## LaCoGe3 (lanthanum cobalt germanide) (space group I4mm)
DFT (PBEsol) results
atomic volume: 18.1 Å³ per atom
expt.: volume 18.67 Å³/atom (diffraction)